Simulation summary

| formula | symmetry | case | theory | remark | result | observed |
|---|---|---|---|---|---|---|
| InGaSe2 | P-3m1 | sheet, 3 layers | DFT (LDA) | - | cleavage energy 0.15 J/m2 | - |
| ordered Mg0.75Zn0.25O(110) slab | P4/mmm | 8.5 Å thin film | PBE+D3(BJ) | - | ionization energy 4.84 eV | - |
| Cd2SnO4 | - | (010) film, about 10 Å thick | DFT-PBEsol | - | theoretical band gap 0.67 eV | - |
| Ti2CN(110) slab | P4/mmm | 4.2 Å thin film | DFT-PBE | - | work function 3.22 eV | - |
| Ti5NiBPb2 | Amm2 | - | MACE-MPA-0 (machine-learned potential) | - | formation energy -0.20 eV/atom | - |
| PbSn3O8(100) slab | Cmmm | 10.2 Å thin film | DFT-PBEsol | - | ionization energy 7.29 eV | - |
| α-LiGaO2 | R-3m | (11-20) surface, 7.2 Å film | DFT-PBE | - | ionization energy 5.75 eV | - |
| PtPdGe2 | Pmn21 | (100) surface, 3.7 Å film | DFT-PBEsol | - | mean distance to the nearest neighbour 2.513 Å; distance between the film's outermost nuclei 2.774 Å; shortest distance between two atoms 2.513 Å | - |
| SnSiGe2O8 | P2/m | - | DFT-PBE | - | volume 10.0 Å³/atom | - |
| wurtzite MgTe | P63mc | (11-20) surface, 11.5 Å film | DFT (r2SCAN) | - | electron affinity 2.83 eV | - |
| Ta3WC2 | P3m1 | Ta-site Nb (site 2 of 3), 1 of 12 replaced | DFT-PBEsol | - | density of states within about 0.4 eV of the Fermi level 0.322 states/eV per atom | - |
| Ni3Zn2Al | P4/mmm | neutral antisite Zn on the Al sublattice, 24-atom host supercell, chemical potentials taken from the elemental phases | DFT (LDA) | doubtful: it includes the strain energy of another functional's geometry | formation energy 0.85 eV | - |
| YNaOS(11-20) slab | P3m1 | 8.5 Å thin film | HSE06@PBE | - | theoretical smallest direct gap 4.090 eV | - |
| W3S5Te | Cm | 2D sheet, 2-layer | PBE+D3(BJ) | doubtful | electron affinity 3.30 eV | - |
| Si2CGe | P-4m2 | neutral antisite C on the Ge sublattice, 32 atoms/cell | GFN1-xTB (tight binding) | - | density of states within about 0.4 eV of the Fermi level 0.059 states/eV per atom | - |
| TiV4Si3(101) slab | I4/mcm | 10.6 Å thin film | DFT (r2SCAN) | doubtful: it includes the strain energy of another functional's geometry | surface energy 2.17 J/m2 | - |
| ordered GeS0.75Se1.25 | C2 | - | DFT-PBE | - | shortest distance between two atoms 2.265 Å | - |
| R8 silicon | - | substitutional Sb (site 2 of 2), 1 of 32 replaced | DFT-PBE | - | theoretical gap between filled and empty levels 0.000 eV | - |
| Ga5AlAs4Sb2 | P1 | Pb substituting for Ga (site 3 of 5), 1 in 10 | DFT (r2SCAN) | doubtful | substitution energy 1.76 eV | - |
| ordered Si0.5Ge0.5 | Pm | neutral H interstitial, 32-atom supercell, Ge-rich conditions | PET-MAD-S 1.6 (machine-learned potential) | - | formation energy 1.30 eV | - |
| GeSc2Te4 | - | Pb substituting for Sc in a sheet, 1 in 8 | DFT-PBE | doubtful: the moment doesn't fit the electron count, so bands are partly filled on this k-mesh | net spin moment of the cell 0.554 μB; largest spin moment on one atom 0.083 μB | - |
| HfNi2Si2 | I4/mmm | - | PET-OMat-S (machine-learned potential) | - | formation energy -0.76 eV/atom | - |
| ordered Ge0.5Si0.5O2(100) slab | Pmn21 | 4.2 Å thin film | HSE06@PBE | - | ionization energy 8.58 eV | - |
| In5GaSe6 | Cm | 2D sheet, 1-layer slab | r2SCAN+D3(BJ) | - | cleavage energy 0.25 J/m2 | - |
| RhCu3Al8 | C2 | neutral Cu monovacancy (next to 8 Al and 2 Cu), 36 atoms/cell | DFT-PBE | - | density of states within about 0.4 eV of the Fermi level 0.384 states/eV per atom | - |
| ordered GeSe0.5S0.5 | Pmc21 | - | GLLB-SC | - | theoretical smallest direct gap 1.795 eV | GeSe0.5S0.5 (alloy, Pnma): smallest direct gap = 1.38 eV (polarised absorption and photoreflectance) |
| cadmium orthosilicate (Cd2SiO4) | Pbam | (010) surface, 9.7 Å thin film | PBEsol+D3 | doubtful: it includes the strain energy of another functional's geometry | surface energy 1.75 J/m2 | - |
| Co2NiSi6 | P-3m1 | (11-20) surface, 7.5 Å film | DFT-PBEsol | - | density of states within about 0.2 eV of the Fermi level 0.527 states/eV per atom | - |
| BN | P-6m2 | sheet, 1 layer | DFT-PBEsol | - | ionization energy 5.92 eV | - |
| RuRhGa2(110) slab | Fm-3m | 6.3 Å thin film | DFT-PBEsol | - | density of states within about 0.2 eV of the Fermi level 0.707 states/eV per atom | - |
| HgCdSTe | R3m | - | DFT (r2SCAN) | - | volume 30.4 Å³/atom | - |
| Mg2PtAg | P4/mmm | (110) surface, 8.8 Å film | DFT-PBE | - | theoretical band gap 0.00 eV | - |